[DFT (PBEsol)] Ga5PAsSb3 (R3m), on the lattice of Al5PAsSb3 (remark: without LO-TO splitting): highest zone-center phonon frequency = 336 cm-1
[DFT-LDA] In2Al2AsBi3 (P-4m2) (remark: without LO-TO splitting): highest zone-center phonon frequency = 300 cm-1
[MACE-MPA-0+D3(BJ) (machine-learned potential)] ordered MoSe1.25S0.25Te0.5 (No. 1) (remark: without LO-TO splitting): highest zone-center phonon frequency = 377 cm-1
[DFT (PBEsol)] ordered Mg0.25Cd0.5Zn0.25Se (No. 156) (remark: without LO-TO splitting): highest zone-center phonon frequency = 296 cm-1
[r2SCAN meta-GGA] Heusler MgNi2In (remark: without LO-TO splitting): highest zone-center phonon frequency = 288 cm-1
[DFT-LDA] BaPdLi2 (R-3m) (remark: without LO-TO splitting): highest zone-center phonon frequency = 426 cm-1
[DFT (PBEsol)] Co1 Ga3 Y2 (No. 8) (remark: without LO-TO splitting): highest zone-center phonon frequency = 229 cm-1
[HSE06 hybrid DFT] cadmium thioaluminate (No. 111), at the lattice parameters of MgAl2S4 (remark: without LO-TO splitting): highest zone-center phonon frequency = 489 cm-1; vs measured: unstrained CdAl2S4 (I-4): highest zone-centre phonon = 446.9 cm⁻¹ (single crystal, Raman scattering at room temperature)
[DFT (PBEsol)] ordered Hf0.5Ti0.5Au (No. 99) (remark: without LO-TO splitting): highest zone-center phonon frequency = 254 cm-1
[PET-OMAD-S+D3(BJ) (machine-learned potential)] Al3 As4 In3 Sb2 (No. 156), at 4 GPa (remark: without LO-TO splitting): highest zone-center phonon frequency = 392 cm-1
[PET-OMat-S (machine-learned potential)] CsKRb2Mg4Bi4 (I4mm) (remark: without LO-TO splitting): highest zone-center phonon frequency = 229 cm-1
[DFT (PBEsol)] Cu2 La1 Mg1 (No. 225), under biaxial strain of +3.6% in the (111) plane (remark: without LO-TO splitting): highest zone-center phonon frequency = 246 cm-1
[MACE-MPA-0 (machine-learned potential)] Al2 Ni3 Pd1 Zr2 (No. 156) (remark: without LO-TO splitting): highest zone-center phonon frequency = 326 cm-1
[r2SCAN+D3(BJ)] RbCa2Cl5 (Immm), at 6 GPa (remark: without LO-TO splitting): highest zone-center phonon frequency = 328 cm-1
[HISS] Rh1 Sn2 (No. 140), +2% (001) biaxial strain, out-of-plane dimension fixed (remark: without LO-TO splitting): highest zone-center phonon frequency = 233 cm-1
[r2SCAN meta-GGA] Hf8 Pd1 (No. 139), at 3 GPa (remark: without LO-TO splitting): highest zone-center phonon frequency = 149 cm-1